formula  space group  method  formation enthalpy [eV atom⁻¹]  lab value
zirconium diphosphide  Pnma  DFT-r2SCAN  -1.08  -
Zr4GeAsTe4  P2/m  DFT-PBE  -0.94  -
vanadium(III) phosphate  P3<sub>1</sub>21  r²SCAN+U  -2.46  -
Li<sub>3</sub>La<sub>2</sub>N<sub>3</sub>  R-3m  DFT-r2SCAN  -0.95  -
Sc<sub>4</sub>N<sub>2</sub>S<sub>3</sub>  C2/m  r²SCAN+rVV10  -2.19  -
TlSnSbSe3  P63  DFT-r2SCAN  -0.38  -
La<sub>2</sub>MgSnO<sub>6</sub>  R-3  r²SCANh  -3.08  -
K<sub>2</sub>WAs<sub>2</sub>  Ibam  DFT-r2SCAN  -0.42  -
(H<sub>3</sub>O)UO<sub>2</sub>(PO<sub>4</sub>)·3H<sub>2</sub>O  P2<sub>1</sub>  r²SCAN+rVV10  -1.72  UO2HPO4(H2O)4 (H-autunite): formation enthalpy = -829.3 kcal/mol (298 K)
NaLi<sub>3</sub>Pt<sub>2</sub>Bi<sub>2</sub>  R3m  DFT-r2SCAN  -0.49  -
ζ-V2O5  C2/m  r²SCAN+U  -2.26  V2O5 (Pmmn): formation enthalpy = -1551 kJ/mol, or -2.296 eV/atom (powder, 298 K, standard enthalpy quoted from the CRC Handbook)
NaFe<sub>2</sub>Cl<sub>7</sub>  C2/c  r²SCAN+U+rVV10  -1.21  -
phosphoric acid  R3  DFT-r2SCAN  -1.60  H3PO4 (P21/c): formation enthalpy = -1279 kJ/mol (single crystal, 298.15 K, relative to white phosphorus)
Y<sub>3</sub>Ir  Pnma  DFT-r2SCAN  -0.60  -
CeTl  Cmcm  DFT-r2SCAN  -0.38  -
SrAg<sub>2</sub>O<sub>4</sub>  Cmmm  DFT-r2SCAN  -0.98  -
Rb2Na3TlO4  P21/m  DFT-r2SCAN  -1.30  -
NaMnF3  Imma  DFT-r2SCAN  -2.92  -
SrAgSb  P6<sub>3</sub>/mmc  DFT-PBE  -0.76  -
K<sub>4</sub>PdPtTe<sub>4</sub>  Pmmm  DFT-r2SCAN  -0.96  -
Rb2AgIrF6  Fm-3m  DFT-r2SCAN  -2.14  -
SnP<sub>2</sub>Se<sub>2</sub>S<sub>4</sub>  P1  rev-vdW-DF2  -0.24  -
HfTaRu2Sb2  I-42d  DFT-PBE  -0.42  -
ScInTeSe  R3m  r²SCAN+rVV10  -1.16  -
Li2MnF4  Imma  r²SCAN+U  -3.04  -
ZrTaN3  Pnma  DFT-r2SCAN  -1.45  -
NiAs2  Pbca  DFT-r2SCAN  -0.28  -
zinc cyanamide  P6<sub>3</sub>/mmc  r²SCAN+D4  -0.12  -
RbPdAuCl4  P-1  r²SCAN+rVV10  -1.06  -
CoGeF8  P-43m  r²SCAN+U  -2.09  -
lanthanum copper oxysulfide  P4/nmm  DFT-PBE  -2.04  -
zinc molybdate  P6<sub>3</sub>mc  DFT-r2SCAN  -1.94  ZnMoO4 (P-1): formation enthalpy = -1139.7 kJ/mol